Simulation summary

We ran GGA-PBEsol on Cu2CoSnS4 (copper cobalt tin sulfide) [Fmm2] (-1% biaxial strain in the (001) plane) and found that its computed bandgap energy is 0.0 eV.
When Mn2Fe3 [C2/m] is calculated with MACE-MPA-0 (machine-learned potential), the enthalpy of formation is 0.1 eV atom⁻¹.
Measurements on SiO2 (P41212) find a volume of 14.27 Å³/atom (296 K, diffraction). When α-cristobalite silica is calculated with WC, the V/N is 15 Å3/atom.
When a nanosheet of SnSSe is calculated with LDA (remark: without LO-TO splitting), the highest phonon wavenumber at q = 0 (without LO–TO splitting) is 332 cm^-1.